[HSE03] 6H-SiC (P6₃mc): calculated lowest direct band-gap energy E_dir = 3.937 eV [measured: SiC (3C, F-43m): smallest direct gap = 6.0 eV (298 K)]
[DFT (PBE)] wurtzite InAs, ε_biax = +3% in the (0001) plane: calculated energy band gap = 0.00 eV [measured: InAs (wurtzite, P63mc): band gap = 0.48 eV (nanostructure, 10 K, polarized photocurrent spectroscopy)]
[DFT (PBE)] alpha-quartz GeO₂ (P3₁21) (remark: doubtful): mean nearest-neighbor separation = 1.780 angstrom, average distance from the Ge site to its 4 nearest neighbors = 1.782 angstrom
[DFT (PBEsol)] orthorhombic ZnGeN2 (Pna21), +3% biaxial strain in the (001) plane, other dimensions held (remark: doubtful): energy relative to the unstrained structure = 25.27 meV/atom
[PW91] Li2PtF6 (P42/mnm): calculated energy band gap = 2.54 eV
[DFT (PBEsol)] Sn3Ge5 (Pm): density of states N(E) averaged over approximately EF ± 0.4 eV = 0.089 states/eV per atom
[DFT (PBE)] monoclinic PdCrO₂ (C2/m), ε_biax = -2.25% in the (010) plane: density of states N(E) averaged over approximately EF ± 0.4 eV = 0.269 states/eV per atom, maximum spin magnetic moment on a single atom = 2.614 μB, average in-plane stress (tensile positive) = -9.230 GPa [measured: PdCrO2 (R-3m): ordered moment = 2.2 μB (for Cr, at 2 K, by neutron diffraction, on a single crystal)]
[DFT (PBE)] Ta2WCN2 (Pm), +1.2% biaxial strain in the (010) plane: density of states N(E) averaged over approximately EF ± 0.2 eV = 0.143 states/eV per atom, energy relative to the unstrained structure = 6.336 meV/atom, average in-plane stress (tensile positive) = 7.829 GPa
[DFT (PBE)] CaTi4S8 (R-3m), +2% uniaxial strain along [11-20]: unit-cell edge length a = 6.873 angstrom, cell parameter along the c axis = 20.29 angstrom, mass per unit volume = 2.895 g/cm^3, mean nearest-neighbor separation = 2.467 angstrom, shortest Ca–neighbor distance in the first coordination shell = 2.796 angstrom, longest Ca bond length in the first coordination shell = 2.801 angstrom
[DFT (PBE)] monoclinic ordered Hf₀.₅Ti₀.₅O₂ (Cm): mean atomic volume = 13.6 Å3/atom
[PET-MAD-S 1.6 (machine-learned potential)] orthorhombic ordered Mg₀.₅Zn₀.₅O (Pmn2₁): mean atomic volume = 11.8 Å3/atom
[DFT (PBEsol)] Pd5GaAs (P4/mmm), +0.5% uniaxial strain along [110]: mean atomic volume = 15.1 Å3/atom
[SevenNet-0 (machine-learned potential)] rhombohedral ordered ZnGa₁.₅Al₀.₅O₄ (R3̄m): Voigt–Reuss–Hill shear modulus = 69.42 GPa, VRH Young's modulus = 183.2 GPa, C11 = 285.3 GPa, C12 = 126.5 GPa, C13 = 101.1 GPa, C33 = 295.2 GPa
[optB86b-vdW] NbW3S2Se6 (Cm): calculated energy band gap = 0.00 eV
[DFT (LDA)] WSbI (P-6m2): density of states N(E) averaged over approximately EF ± 0.2 eV = 0.922 states/eV per atom
[DFT (PBEsol)] tetragonal CaSnBi₂ (P4/mmm): density of states N(E) averaged over approximately EF ± 0.2 eV = 0.550 states/eV per atom